When rhombohedral KLaO2 in #166 is calculated with LDA, the electron band mass is 0.76 m_e.
We ran r²SCAN on orthorhombic Ga2BAs2Sb in #44 and found that its hole eff. mass (directional harmonic avg.) is 0.141 m_e.
We ran GGA-PBEsol on tetragonal YVS4 in #88 and found that its calculated Eg^dir is 0.387 eV.
Experimentally, unstrained KNbO3 (orthorhombic perovskite, Amm2) has a highest zone-centre phonon of 601 cm⁻¹ (ceramic, Raman). When KNbO3 in P4mm (-4.5% uniaxial strain along [001]) is calculated with HSE (remark: doubtful: two programs disagree under PBEsol; without LO-TO splitting), the highest optical phonon frequency at Γ is 500 cm-1.
When tetragonal FeRu3Al4 in #123 is calculated with SevenNet-0 (machine-learned potential), the Hill-averaged shear modulus GH is 67.30 GPa, the Hill Young's modulus EH is 176.8 GPa, the second-order elastic constant C11 is 237.1 GPa, the second-order elastic constant C12 is 139.0 GPa, the second-order elastic constant C13 is 120.4 GPa and the second-order elastic constant C33 is 199.7 GPa.
We ran GGA-PBEsol on orthorhombic HfZrTi2Nb2N6 in #38 (remark: doubtful: it relaxed to a cell whose proportions differ from the given one's by over 8%) and found that its electronic DOS in a window of about ±0.4 eV centered on the Fermi energy is 0.426 states/eV per atom, its largest normal-mode wavenumber at the simulation cell's Brillouin-zone center is 634.4 cm-1 and its excess enthalpy over a mechanical mixture of I4mm ZrTiNbN3 and I4mm HfTiNbN3 is 0.443 meV/atom.
When monoclinic Rb2Ag2ThO4 in #12 is calculated with HSE12, the calculated energy band gap is 3.8 eV.
When B19 MoRh in Pmma is calculated with HSE (remark: doubtful: it includes the strain energy of another functional's geometry), the E_form is -0.2 eV per atom.